Simulation summary

* WMo2Cr [No. 216], -2.25% biaxial strain in the (001) plane: MACE-MPA-0 (machine-learned potential) (remark: without LO-TO splitting) highest Γ-point phonon frequency 279 cm-1
* BeCd2Zn3Te6 [No. 156]: DFT (LDA) conduction-band effective mass 0.07 m_e
* HgZnS2 [I-42d], at 4.5 GPa: MACE-MPA-0 (machine-learned potential) (remark: without LO-TO splitting) highest Γ-point phonon frequency 328 cm-1
* MgZn2Se2Te [P3m1]: DFT-PBEsol ΔE_f -0.7 eV atom⁻¹
* In4GeSb2Te [No. 121]: DFT-HSE06 calculated lowest direct band-gap energy E_dir 0.292 eV
* Mg4ZnGa [No. 97]: AM05 atomic volume 20 Å3/atom
* TaNi5 [Cmmm], -2.25% biaxial strain in the (001) plane: DFT-r2SCAN cell length a 3.515 Å, b 10.36 Å, lattice parameter c 3.710 Å, theoretical density 11.65 g/cm3, mean distance to the closest neighbouring atom 2.444 Å, minimum distance from Ta to its nearest neighbors 2.476 Å
* Y2GeS [No. 166]: HSEsol atomic volume 23 Å3/atom
* ceria (CeO2): LDA+U (remark: without LO-TO splitting) highest Γ-point phonon frequency 460 cm-1; vs experiment: highest zone-centre phonon = 464 cm⁻¹ (cubic fluorite, ceramic, 300 K, Raman scattering)
* La2O2ClI [No. 99]: DFT-HSE06 calculated electronic band gap 4.9 eV
* GeSi5 [No. 44], -2.25% uniaxial strain along [010]: DFT-PBEsol atomic volume 20 Å3/atom
* Ti5In3 [No. 65]: DFT-HSE06 electronic density of states near the Fermi level (within about 0.2 eV) 0.742 states/eV per atom